Measurements on SSeW (Janus 2H-type monolayer, P3m1) find a highest zone-centre phonon of 420 cm⁻¹ (monolayer, 298 K, Raman). Within rVV10, hexagonal SSeW (No. 187) (remark: without LO-TO splitting) is found to have a highest Γ-point phonon frequency of 403 cm^-1.
tetragonal Al$_5$Co (No. 123) was studied in MACE-MPA-0 (machine-learned potential) (remark: without LO-TO splitting), where its highest Γ-point phonon frequency equals 282 cm^-1.
Within r²SCAN, cubic Br$_3$PSr$_3$ (No. 221) (remark: without LO-TO splitting) is found to have a highest Γ-point phonon frequency of 194 cm^-1.
orthorhombic Nb$_5$Ta (No. 65) was studied in r²SCAN (remark: without LO-TO splitting), where its highest Γ-point phonon frequency equals 184 cm^-1.
Sr2MgAu (Amm2) was studied in PET-OMat-S (machine-learned potential) (remark: without LO-TO splitting), where its highest Γ-point phonon frequency equals 202 cm^-1.
cubic LiLuPtSn (No. 216) was studied in DFT-LDA (remark: without LO-TO splitting), where its highest Γ-point phonon frequency equals 341 cm^-1.
MnAgZnIn (P4mm) (-1.5% uniaxial strain along [110]) was studied in HSE (remark: doubtful: it relaxed to a cell whose proportions differ from the given one's by over 8%; without LO-TO splitting), where its highest Γ-point phonon frequency equals 183 cm^-1.
orthorhombic Mg$_3$S$_4$Sr (No. 65) was studied in GGA-PBEsol (remark: without LO-TO splitting), where its highest Γ-point phonon frequency equals 329 cm^-1.
Within PET-OMat-S (machine-learned potential), tetragonal CsKLi$_2$Te$_2$ (No. 99) (remark: without LO-TO splitting) is found to have a highest Γ-point phonon frequency of 309 cm^-1.
orthorhombic MoTa$_3$ (No. 71) (at the lattice parameters of Zr$_3$Mo) was studied in GGA-PBEsol (remark: without LO-TO splitting), where its highest Γ-point phonon frequency equals 156 cm^-1.
monoclinic NaO$_4$TaTl$_2$ (No. 8) was studied in GGA-PBEsol (remark: without LO-TO splitting), where its highest Γ-point phonon frequency equals 825 cm^-1.
Within PET-OMat-S (machine-learned potential), cubic Hf$_3$OTa (No. 221) (uniaxial strain ∥ [110]: +4.5%) (remark: without LO-TO splitting) is found to have a highest Γ-point phonon frequency of 507 cm^-1.
Mg2SnTe3 (Immm) was studied in GGA-PBEsol (remark: without LO-TO splitting), where its highest Γ-point phonon frequency equals 207 cm^-1.
Within MACE-MPA-0 (machine-learned potential), tetragonal AuCaSi (No. 129) (remark: without LO-TO splitting) is found to have a highest Γ-point phonon frequency of 247 cm^-1.
When unstrained ZrO2 (tetragonal, P42/nmc) is measured, the highest zone-centre phonon is 648 cm⁻¹ (powder, Raman spectroscopy). ZrO2 (P42/nmc) (+1% biaxial strain in the (100) plane) was studied in r²SCAN (remark: without LO-TO splitting), where its highest Γ-point phonon frequency equals 645 cm^-1.
Within GFN1-xTB (tight binding), rhombohedral Bi$_2$Pb$_3$Te$_6$ (No. 166) (remark: without LO-TO splitting) is found to have a highest Γ-point phonon frequency of 186 cm^-1.